| compound | space group | functional | calculated smallest direct band-gap energy E_g,dir [eV] | experiment |
|---|---|---|---|---|
| Bi3 O8 Re1 | I213, cubic | HSE06 | 3.90 | - |
| MgAlBO4 | Pnma | r2SCAN | 6.73 | - |
| Ba5Cd4Zn6O15 | Immm | HSE06 | 2.69 | - |
| Al1 Li3 Se3 | P1, triclinic | r2SCAN+rVV10 | 3.01 | - |
| Li2 S3 Sn1 | C2/m, monoclinic | HSE06 | 2.54 | Li2 S3 Sn1 (C2/c): band gap 2.38 eV |
| Ga2Al2SeS5 | P2/m | HSE06 | 2.61 | - |
| Cd1 F6 Na1 Tl1 | I4mm, tetragonal | HSE06 | 2.72 | - |
| Cl5 K1 Pb2 | I4/mcm, tetragonal | HSE06 | 4.80 | Cl5 K1 Pb2 (monoclinic, P21/c): band gap 4.79 eV |